HgIn2Te4 (I-4): theory against experiment

### Lattice constant a
| source | value | notes |
|---|---|---|
| LDA | 6.137 Å | calculated |
| experiment | 6.186 Å | defect chalcopyrite (uncertain), 298 K |
| experiment | 6.174 Å | tetragonal, chalcopyrite type |

### Density
| source | value | notes |
|---|---|---|
| LDA | 6.785 g/cm³ | calculated |
| experiment | 6.3 g/cm³ | defect chalcopyrite (uncertain) |
| experiment | 6.34 g/cm³ | defect chalcopyrite, 298 K |
| experiment | 6.595 g/cm³ | tetragonal, chalcopyrite type, calculated from lattice parameters |

### Volume
| source | value | notes |
|---|---|---|
| PET-MAD-S 1.6 (machine-learned potential) | 36.17 Å³/atom | calculated |
| LDA | 32.89 Å³/atom | calculated |
| PBE | 37.64 Å³/atom | calculated |
| experiment | 33.81 Å³/atom | diffraction |

### Band gap
| source | value | notes |
|---|---|---|
| LDA | 0.47 eV | calculated |
| PBE+D3(BJ) | 0.62 eV | calculated |
| r2SCAN | 1.04 eV | calculated |
| PBE | 0.56 eV | calculated |
| LDA (VWN) | 0.46 eV | calculated |
| PBEsol0 | 1.73 eV | calculated |
| experiment | 0.86 eV | - |

### Lattice constant c
| source | value | notes |
|---|---|---|
| LDA | 12.22 Å | calculated |
| experiment | 12.3 Å | defect chalcopyrite, 298 K |
| experiment | 12.37 Å | defect chalcopyrite (uncertain), 298 K |